At the PET-OMat-S (machine-learned potential) level, CoPdNi₂ (R3m) shows a shear modulus (Hill average) of 80.25 GPa, a Young's modulus (Hill average) of 210.8 GPa, an elastic constant C11 of 312.3 GPa, an elastic constant C12 of 142.0 GPa, an elastic constant C13 of 113.0 GPa and an elastic constant C33 of 334.1 GPa.
At the HSE level, Ba₅Ta₄O₁₅ (P3̄m1) (+1.6% uniaxial strain along [1-100], other dimensions held) shows a mean distance to the nearest neighbour of 2.095 Å, a shortest distance from Ta to its first shell of neighbours of 1.847 Å and a longest distance from Ta to its first shell of neighbours of 2.095 Å.
According to PBEsol+SOC, Zr₂Cu₂GaAl (P6̄m2) has a density of states within about 0.2 eV of the Fermi level of 0.815 states/eV per atom.
According to PBEsol+DMFT, FeCr₂S₄ (C2/m) (-1.6% biaxial strain in the (001) plane) has a largest lasting moment of a d shell in the paramagnet of 0.595 μB, a largest instantaneous moment of a d shell of 2.050 μB and a mass enhancement of the quasiparticles of 1.639.
At the PET-MAD-S 1.6 (machine-learned potential) level, TiNbWAl (P4mm) (at 7.5 GPa) shows a lowest optical phonon at the zone centre (negative if imaginary) of 157.1 cm⁻¹.
At the rev-vdW-DF2 level, Al4TiO8 (C2/m) (remark: doubtful) shows a mean electron mass of 1.93 electron masses.
According to r2SCAN+D3(BJ)-ATM, titanite-type CaGe₂O₅ (C2/c) has a volume of 11 Å³ per atom. When CaGe2O5 (P1) is measured, the volume is 11.28 Å³/atom (diffraction).
According to LDA (VWN), RbCs2OCl (P4/mbm) has a hole mass (harmonic mean over directions) of 0.994 m_e.
At the r²SCAN level, ScMnRhPt (F-43m) shows a calculated band gap of 0.0 eV.
According to HSE, MgCdSeS (Pmm2) has a calculated band gap of 1.6 eV.
At the r2SCAN+D3(BJ) level, TiZrS3Se (Cm) shows a density of 4.020 g/cm³, a mean distance to the nearest neighbour of 2.477 Å, a lattice constant a of 13.21 Å, a lattice constant b of 3.579 Å, a lattice constant c of 6.193 Å and a β of the conventional cell of 117.5 °.
At the HSE06+D3(BJ) level, VN₂F₄ (P1̄) shows an energy of formation of -2.1 eV per atom.
According to GGA-PBEsol, Ba₄N₂HI (R3̄m) has a volume of 27 Å³ per atom.
According to HSE, CoAl₂ (Cmcm) has an energy of formation of -0.2 eV per atom.
According to GGA-PBEsol, LaFeNiSi₂ (I4̄m2) has an elastic constant C33 of 156.1 GPa, an elastic constant C44 of 106.2 GPa, a Poisson's ratio (Hill average) of 0.252, a longitudinal speed of sound in a polycrystal of 5.963 km/s, a transverse speed of sound in a polycrystal of 3.434 km/s and an elastic Debye temperature of 452.8 K.
According to HSE12s+SOC, YCuNiP₂ (I4̄m2) (on the lattice of CaCuNiP2) has a density of states within about 0.2 eV of the Fermi level of 0.205 states/eV per atom.
At the RPA@PBEsol level, MnCo₂Pb (Fm3̄m) (remark: doubtful: it includes the strain energy of another functional's geometry) shows an energy of formation of 0.2 eV per atom.
According to M06-2X, HgBe₃STe₃ (Amm2) has a calculated band gap of 4.1 eV.
At the DFT-LDA level, Na₂LiOCl (P4/mmm) shows an energy of formation of -1.8 eV per atom.
At the r²SCAN level, AcTlSe₂ (R3̄m) (remark: doubtful) shows a mean electron mass of 0.88 electron masses.
At the rVV10 level, Cu₂CrBr₆ (R3̄) (on the lattice of Cu2MoBr6) shows a net moment of 0.2 μB per atom.
At the GGA-PBEsol level, LiNaSO₄ (I4̄) shows an energy of formation of -1.9 eV per atom.
According to PET-OMat-S (machine-learned potential), Cd₂SnSe₃S (Cm) has an energy of formation of -0.5 eV per atom.
According to DFT-LDA, 2H-MoTe₂ (P6₃/mmc) (-1.5% uniaxial strain along [1-100]) has an energy relative to the unstrained cell of 2.285 meV/atom and a uniaxial stress, positive in tension of -2.025 GPa.
According to HSE, hcp Al (P63/mmc) (+1.6% uniaxial strain along [0001], other dimensions held) (remark: without LO-TO splitting) has a top optical phonon of 290 cm⁻¹.
According to HSE, CdHgZn₂S₄ (Cm) (-1.5% uniaxial strain along [010]) has a calculated smallest direct gap of 1.987 eV.
According to PET-OMAD-S (machine-learned potential), Lu₂S₂Te (Immm) (remark: without LO-TO splitting) has a top optical phonon of 291 cm⁻¹.
At the TM level, In₄AlP₅ (R3m) shows a volume of 24 Å³ per atom.
At the MN15-L level, SrPtWO₆ (P312) shows a mean electron mass of 2.25 electron masses.
According to PET-OMat-S (machine-learned potential), Ag2CdSiSeTe3 (Cm) (-2.4% biaxial strain in the (100) plane) has a lowest optical phonon at the zone centre (negative if imaginary) of 22.34 cm⁻¹.
According to rVV10, Ti₃TeS₅ (Cm) has a bulk modulus of 41 GPa.
At the r²SCAN level, Ta₅Al (Cmmm) shows a density of states within about 0.2 eV of the Fermi level of 0.930 states/eV per atom.